Calculated properties

Calculations on LiO (C2/m, #12) with PBEsol yield a volume of 8.8 Å³/atom. Experiment gives LiO (P63/mmc) a volume of 8.47 Å³/atom (diffraction).
Calculations on Hg3Cu (I4/mmm, #139) with PBEsol yield a volume of 19.1 Å³/atom.
With r²SCAN, we obtain for InAlB2P4 (Pmm2, #25) (at p = 5 GPa) a volume of 16.1 Å³/atom.
Calculations on Sr3W2O9 (R-3m, #166) with PET-MAD-S 1.6+D3(BJ) (machine-learned potential) yield a volume of 12.7 Å³/atom.